- zinc-blende MgO: HSE06 calculated band gap 5.19 eV [experiment: MgO (rock-salt, Fm-3m): band gap 8.0 eV (approximate value)]
- tetragonal SnGe₄C (space group I4̄m2), at a pressure of 2 GPa: PBEsol calculated band gap 0.00 eV
- K2PbSTe (space group P21/m): AM05 calculated band gap 1.17 eV
- orthorhombic Cs₂Pb₂I₂Cl₃Br (space group Amm2), under +1.8% shear between [100] and [001]: HSE06 calculated band gap 2.38 eV
- trigonal CsAgSnCl₆ (space group P312), under +6.75% shear between [112̄0] and [11̄00]: HSE06 calculated band gap 3.30 eV
- rhombohedral MgMn₂Zn₄O₇ (space group R3m), in the MgCd₂Zn₄O₇ lattice: SOGGA calculated band gap 0.00 eV
- monoclinic ordered ZnSe₀.₅S₀.₅ (space group Cm): PBEsol+D3 calculated band gap 2.00 eV
- rhombohedral Ga₄SSe₃Te₂ (space group R3m): HISS calculated band gap 0.00 eV
- Ca2V2O7 (space group P-1), -1.5% uniaxial strain along [010]: Hartree-Fock calculated band gap 13.42 eV [experiment: unstrained Ca2V2O7 (P-1): band gap 2.67 eV (powder, UV-visible absorption edge)]
- Na2PtI6 (space group R-3): DD-r2SCANH calculated band gap 2.08 eV
- ThOHF (space group R-3m): rVV10 calculated band gap 4.00 eV
- hexagonal ordered NbAs₀.₄P₀.₆ (space group P6̄m2): HSE06 calculated band gap 0.00 eV
- Zn6Se5Te (space group P3m1): HSE12 calculated band gap 1.79 eV
- cubic Mg₃InN (space group Pm3̄m): HSE06 calculated band gap 0.00 eV
- orthorhombic PtSi (space group Pnma), -2% uniaxial strain along [001]: HSE06 calculated band gap 0.00 eV [experiment: unstrained PtSi (B31, Pnma): band gap 0 eV (a metal, no gap)]
- monoclinic CuSbS₄ (space group C2/c): LDA calculated band gap 0.24 eV
- tetragonal LuSc₂InN (space group P4/mmm): HSE06 calculated band gap 0.00 eV
- HgZn5S4Te2 (space group R3), +4.5% shear strain between [11-20] and [0001]: SCAN0 calculated band gap 2.30 eV
- orthorhombic CdZnSSe (space group Pmm2): HSE06 calculated band gap 2.02 eV [experiment: Cd0.5Zn0.5S0.5Se0.5 (wurtzite, P63mc): band gap 2.43 eV (film, 300 K, optical transmission)]
- monoclinic NaAuSnSe₂ (space group P2/c): AM05 calculated band gap 0.52 eV
- BaSrCu2Sb2 (space group Imm2): HSE06 (remark: doubtful) calculated band gap 0.45 eV
- LuAu4In (space group Cmmm): HSE03 calculated band gap 0.00 eV
- orthorhombic SO₂ (space group Ama2): DD-PBE0 calculated band gap 7.57 eV
- monoclinic Pb₂SnSTeSe (space group C2): PBEsol (remark: doubtful: it relaxed to a cell whose proportions differ from the given one's by over 8%) calculated band gap 0.00 eV